| Formula | Space group | Case | Method | Computed minimum direct energy gap [eV] | measured |
|---|---|---|---|---|---|
| CdSnO$_3$ | R3c, no. 161 | (11$\bar{2}$0)-oriented surface, 5.5 Å thick film | HSE06 | 2.377 | bulk CdSnO3 (Pnma): optical gap = 3.0 eV (at an unstated temperature) |